CaInI3 (space group Cmcm); HSEsol; net spin moment: 0.00 μ_B/atom
MnCo6Al5 (space group Cmmm); r2SCAN; root-mean-square Fermi speed ⟨v_F²⟩^(1/2): 3.14 10⁵ m/s; Drude plasma frequency for E ∥ a: 3.88 eV; intraband plasma frequency for b-axis polarisation: 2.75 eV; plasma frequency for light polarized along c: 1.72 eV
Ba6PtTi5O18(01-12) (space group P3m1); r2SCAN+rVV10 (remark: may be polar); γ_surf: 1.54 J/m²
Fe2Co5Ga (space group Pbam); r2SCAN; D_calc: 8.64 g/cm3; signed distance to the hull of all other phases (positive above): 111 meV atom⁻¹; cohesive energy of the solid: 4.55 eV atom⁻¹; electronic density of states at the Fermi level N(EF): 0.61 per eV per atom
Pr3SbO7 (space group Cmcm); HSE06 with spin-orbit coupling where it matters, at 300 K (remark: without spin-orbit coupling); HSE06 electron DOS mass: 0.52 m0
Ca3MgO4 (space group Cmmm), interstitial Cl; r2SCAN, against HSE06's band edges; donor ionization energy: 2.84 eV; acceptor ionisation energy (EA − EV): 2.77 eV; deepest defect level measured from the nearest band edge: 2.77 eV
ordered Hf0.5Zr0.5O2 (space group P-1); r2SCAN; self-trapped electron level depth: 0.78 eV; self-trapping energy EST for electrons: 0.17 eV
Ta2GaH (space group P63/mmc), treated as non-magnetic; r2SCAN; volume per atom: 13.4 Å^3/atom
Ba3GaN3 (space group P63/m); the study of doping limits (r2SCAN, against HSE06's band edges); CBM energy minus n-type Fermi-level pinning energy: -0.85 eV; p-type dopability limit above the valence band edge: 1.03 eV; higher of the two doping limits, each measured into the gap from its band edge: 1.03 eV
U2NiSb4 (space group P-4m2); r2SCAN; max. atomic moment: 2.38 μB; Js: 0.00 T; abs((N_↑ − N_↓)/(N_↑ + N_↓)) at EF: 0.00 %; energy of the lowest non-ferromagnetic order relative to the ferromagnetic state: -63 meV per magnetic atom
Y2GaAs (space group Cmcm); r2SCAN; D_calc: 5.46 g/cm3; signed distance to the hull of all other phases (positive above): 15 meV atom⁻¹; cohesive energy of the solid: 4.76 eV atom⁻¹; electronic density of states at the Fermi level N(EF): 0.38 per eV per atom
Sr5La6Nb4O24(010) (space group C2/c); r2SCAN; γ_surf: 1.59 J/m²
brownmillerite Sr2In2O5(010); band alignment in G0W0 (on r2SCAN's bands) (remark: about 1.2 eV less on a face of like energy); G0W0 electron affinity of the most stable surface: 3.98 eV
V36Rh17SiC18 (space group P-6m2); r2SCAN; enthalpy of formation: -0.55 eV atom⁻¹
NaNi2Se2 (space group P-3m1), treated as non-magnetic; r2SCAN; shear modulus of elasticity: 26.5 GPa; modulus of elasticity: 69.1 GPa
ScAl7C32N16H32Br24 (space group C2); HSE06; computed energy gap: 3.57 eV
Ag2HgSiTe3Se (space group Cm), neutral selenium-site vacancy (V_{Se}), Se-rich; r2SCAN+rVV10; formation energy: 1.72 eV
La3AlGe (space group Pmc21); r2SCAN; bulk modulus B: 48 GPa
beta-GaAlO3; HSE06; computed energy gap: 5.39 eV; vs expt.: GaAlO3 (alloy, R-3c): band gap 6.45 eV (film, XPS energy-loss onset)
Ba4ZrO6 (space group I4/mmm); r2SCAN; D_calc: 5.89 g/cm3; signed distance to the hull of all other phases (positive above): 20 meV atom⁻¹; cohesive energy of the solid: 5.94 eV atom⁻¹
Nb2NiP(11-2) (space group P21/m), treated as non-magnetic; r2SCAN; WF: 4.33 eV
Ta5NbC6 (space group C2/m), (10-1) surface; r2SCAN; WF: 3.57 eV
ordered ZnSe0.8S0.2 (space group I-4); r2SCAN; bulk modulus B: 68 GPa
In24V7SbO56 (space group Fmm2); r2SCAN; net spin moment: 0.00 μ_B/atom